Calculated properties

Crystal	Symmetry	Case	Functional	Remark	Result	observed
ζ-Nb2O5	-	Ge_{O} center (next to 3 Nb), 1 in 20	HSE	-	computed widest band gap in the vicinity of the Fermi level 2.405 eV; computed HOMO-LUMO gap 1.091 eV	undoped Nb2O5 (phase not stated): band gap 3.4 eV (approximate)
Ga4 Se3 Te1	Pmn2_1, #31	V_{Ga}^{0} center (site 3 of 4), 32-atom cell	TM	-	computed widest band gap in the vicinity of the Fermi level 0.723 eV; computed HOMO-LUMO gap 0.000 eV	-
CsBeBr3	C2/m	-	r²SCAN	-	computed widest band gap in the vicinity of the Fermi level 5.522 eV; computed HOMO-LUMO gap 5.522 eV	-
S5 Se1 Zn6	C2, #5	Se_{i}^{0} center, 36-atom cell	DD-r2SCANH	-	computed widest band gap in the vicinity of the Fermi level 3.074 eV; computed HOMO-LUMO gap 3.074 eV	-
HfS2Br2	-	sheet	GGA-PBEsol	-	computed widest band gap in the vicinity of the Fermi level 1.769 eV; computed HOMO-LUMO gap 1.769 eV	-
2H-SnS2	P-3m1	-	r2SCAN+rVV10	-	computed widest band gap in the vicinity of the Fermi level 1.725 eV; computed HOMO-LUMO gap 1.725 eV	band gap 2.1 eV (n-type)
Ag1 Ga1 Mg2 Se4	I-42m, #121	Au_{Ag} center, 1 in 8	LC-ωPBE	-	computed widest band gap in the vicinity of the Fermi level 6.996 eV; computed HOMO-LUMO gap 6.996 eV	-
In3 N6 Sc2 Y1	Pmm2, #25	-	LDA	-	computed widest band gap in the vicinity of the Fermi level 1.241 eV; computed HOMO-LUMO gap 1.241 eV	-
Bi3InS6	Cmc21	neutral Bi vacancy (site 1 of 2), 40-atom cell	r2SCAN+SOC	-	computed widest band gap in the vicinity of the Fermi level 0.630 eV; computed HOMO-LUMO gap 0.000 eV	-
monoclinic ZrO2	P21/c	Mo substituting for Zr, 1 in 8	HSE	doubtful	computed widest band gap in the vicinity of the Fermi level 3.044 eV	undoped ZrO2 (P21/c): band gap 5.5 eV
Cd3 Mg3 S4 Te2	Cm, #8	V_{Te}^{0} center (next to 3 Cd and 1 Mg), 36-atom cell	DD-r2SCANH	-	computed widest band gap in the vicinity of the Fermi level 2.579 eV; computed HOMO-LUMO gap 2.579 eV	-
X1-Lu2SiO5	-	Hf_{Lu} center (site 2 of 2), 1 in 8	DD-r2SCANH	-	computed widest band gap in the vicinity of the Fermi level 5.129 eV; computed HOMO-LUMO gap 2.576 eV; total spin moment ms of the cell 1 Bohr magnetons	undoped Lu2SiO5 (C2/c): optical gap 6.6 eV (8 K)